First-principles data

Calculations on cubic PtCo3 (Pm-3m) (pressurized to 10 GPa) with EAM (force field) yield a V/N of 11.3 Å^3/atom.
With PBE+D3, we obtain for monoclinic CuH4GaO4 (P2/m) a V/N of 8.8 Å^3/atom.
With PBE+D3(BJ), we obtain for trigonal MoW3S2Se6 (P3m1) a V/N of 19.2 Å^3/atom.
With MACE-MPA-0 (machine-learned potential), we obtain for SnSi4Ge5 (R3m) (-1.5% biaxial strain in the (0001) plane) a V/N of 22.6 Å^3/atom.
With GFN1-xTB (tight binding), we obtain for omega-Ti a V/N of 18.2 Å^3/atom. In the lab, Ti (P63/mmc) shows a volume of 17.66 Å³/atom (diffraction).
With MACE-MPA-0 (machine-learned potential), we obtain for orthorhombic SrBaLi8B4O12 (Cmmm) a V/N of 11.5 Å^3/atom.
With PET-MAD-S 1.6 (machine-learned potential), we obtain for CdZnTe2 (I-42d) a V/N of 31.7 Å^3/atom.
Calculations on Li6CoPb2 (P-62m) with DFT (PBEsol) yield a V/N of 18.0 Å^3/atom.